DFT (LDA) predicts that TiSeTe (space group P3m1) has a volume of 22.4 Å³/atom. rev-vdW-DF2 gives PbZnO2 (space group P4mm) (+2.4% uniaxial strain along [110]) a mean transverse strain of -1.116 %. MACE-MPA-0 (machine-learned potential) predicts that Ga2NP (space group R3m) (-0.8% uniaxial strain along [0001]) has an energy relative to the unstrained cell of 0.371 meV/atom and a uniaxial stress, positive in tension of -0.965 GPa. EAM (force field) gives MgAg2 (space group Cmcm) a volume of 18.7 Å³/atom. PET-OMat-S (machine-learned potential) gives NbSiC2 (space group Ima2) a volume of 12.5 Å³/atom. MACE-MPA-0 (machine-learned potential) predicts that In3PAsBi (space group Pm) (remark: without LO-TO splitting) has a highest zone-center phonon frequency of 278 cm-1. DFT-PBE predicts that SnGe4SeTe4 (space group Cm) has a calculated smallest direct gap of 0.510 eV. DFT-r2SCAN predicts that YAlN2 (space group C2/m) (remark: without LO-TO splitting) has a highest zone-center phonon frequency of 734 cm-1. DFT-PBEsol predicts that B2 ScPt (space group Pm-3m) has a density of 11.48 g/cm³, a mean distance to the nearest neighbour of 2.825 Å, a lattice constant a of 3.263 Å and a mean distance from the Pt site to its 8 nearest neighbours of 2.825 Å. Experiment gives it a = 3.27 Å (CsCl type). DFT-PBEsol predicts that Cd2SeS (space group P63mc) (remark: doubtful) has a mean electronic relative permittivity of 7.472 and a long-wavelength refractive index (mean over directions) of 2.733. As measured, Cd2SeS (alloy, P63mc) has a refractive index of 2.35 (film, transmission). DFT-r2SCAN predicts that LiSi (space group Immm) has a volume of 19.2 Å³/atom. As measured, LiSi (I41/a) has a volume of 15.70 Å³/atom (293 K, diffraction). PET-OMat-S (machine-learned potential) gives MoCrAs4 (space group P2) a shear modulus (Hill average) of 60.34 GPa, a Young's modulus (Hill average) of 154.1 GPa, a highest zone-centre vibration of the computed cell of 296.9 cm⁻¹, a Poisson's ratio (Hill average) of 0.277, a longitudinal speed of sound in a polycrystal of 5.382 km/s and a transverse speed of sound in a polycrystal of 2.989 km/s. revPBE gives LiAgB2Ge2 (space group P-3m1) (remark: doubtful: it includes the strain energy of another functional's geometry) a formation energy of 0.30 eV/atom. DFT-PBE predicts that TaWN2 (space group Imm2) has a volume of 10.6 Å³/atom. DFT-PBE gives HfNiGe5 (space group P4/mmm) a formation energy of -0.01 eV/atom. PET-MAD-S 1.6 (machine-learned potential) gives TiWCN (space group P3m1) (remark: without LO-TO splitting) a highest zone-center phonon frequency of 713 cm-1.